| compound | space group | functional | result | experiment |
|---|---|---|---|---|
| TiTaC2 | R-3m, No. 166 | r2SCAN+rVV10 | atomic volume 10.6 Å³ per atom | - |
| stannite Cu2ZnSiS4 | I-42m | HSE06 | calculated smallest direct gap 2.53 eV; ρ 3.96 g cm⁻³; ΔE vs. competing phases 8 meV/atom | Cu2ZnSiS4 (wurtz-stannite, Pmn21): smallest direct gap 3.48 eV (single crystal, E parallel to c, extrapolated to 0 K, piezoreflectance); Cu2ZnSiS4 (α, orthorhombic): density 3.94 g/cm³ (experimental density) |
| PbTh2O4F2 | P-3m1, No. 164 | r2SCAN | E_form -3.59 eV per atom | - |
| La2S | P-3m1 | PBE | E_form -1.29 eV per atom | - |
| Cu5HgS4 | C2, No. 5 | r2SCAN | ρ 6.20 g cm⁻³; E_coh 3.40 eV per atom; DOS(EF) 0.328 per eV per atom | - |
| TcCl3 | P-62m | r2SCAN+rVV10 | E_form -0.94 eV per atom | - |
| Ba4Co2Fe2O11 | R-3m, No. 166 | r2SCAN | magnetic moment 0.00 Bohr magnetons per atom | - |
| Rb2MnSe2 | Ibam, No. 72 | r2SCAN+rVV10 | atomic volume 32.2 Å³ per atom | volume 33.13 Å³/atom (diffraction) |
| LiCa2Si2 | P4/mbm, No. 127 | r2SCAN | magnetic moment 0.00 Bohr magnetons per atom | - |
| Li7N2F | P-3m1 | r2SCAN | atomic volume 8.8 Å³ per atom | - |
| monoclinic Gd2O3 | C2/m, No. 12 | r2SCAN+rVV10 | bulk modulus B0 149 GPa | bulk modulus 114 GPa (powder, sonic resonance) |
| AgGa2Te3I | Cm, No. 8 | r2SCAN | atomic volume 33.5 Å³ per atom | - |
| SrBe2P2 | I4/mmm, No. 139 | HSEsol | E_form -0.82 eV per atom | - |
| NaAlF4 | P2/c | r2SCAN | E_form -3.58 eV per atom | - |
| cubic K2TeBr6 | - | r2SCAN+rVV10 | atomic volume 33.3 Å³ per atom | volume 34.47 Å³/atom (diffraction) |
| Ni4MnO5 | R-3m | HSE06 | atomic volume 9.4 Å³ per atom | - |
| Na3V3O6(BO3)2 | Cc, No. 9 | r2SCAN | magnetic moment 0.00 Bohr magnetons per atom | - |
| hexagonal BaI2 | - | r2SCAN | atomic volume 42.7 Å³ per atom | BaI2 (Pnma): volume 42.18 Å³/atom (diffraction) |
| BaLa2ThO6 | P-3m1 | HSE06 | calculated smallest direct gap 4.60 eV | - |
| RbFeO2 | Pna21 | r2SCAN+U+rVV10 | maximum on-site magnetic moment 3.67 μB; Js 0.00 T; energy gain of the FM state over the most stable alternative spin configuration -334 meV per magnetic atom | RbFeO2 (Pbca): ordered moment 3.925 μB (for Fe, neutron powder diffraction) |
| HfFeAs | Pnma, No. 62 | r2SCAN | ρ 11.04 g cm⁻³; ΔE vs. competing phases 103 meV/atom; E_coh 5.30 eV per atom; DOS(EF) 0.39 per eV per atom | - |
| MgSiF6 | R-3, No. 148 | r2SCAN | E_form -3.61 eV per atom | - |
| CaMnCl4 | I41/a, No. 88 | r2SCAN+U+rVV10 | atomic volume 23.9 Å³ per atom | - |
| NiMnN2 | R-3m, No. 166 | r2SCAN | magnetic moment 0.00 Bohr magnetons per atom | - |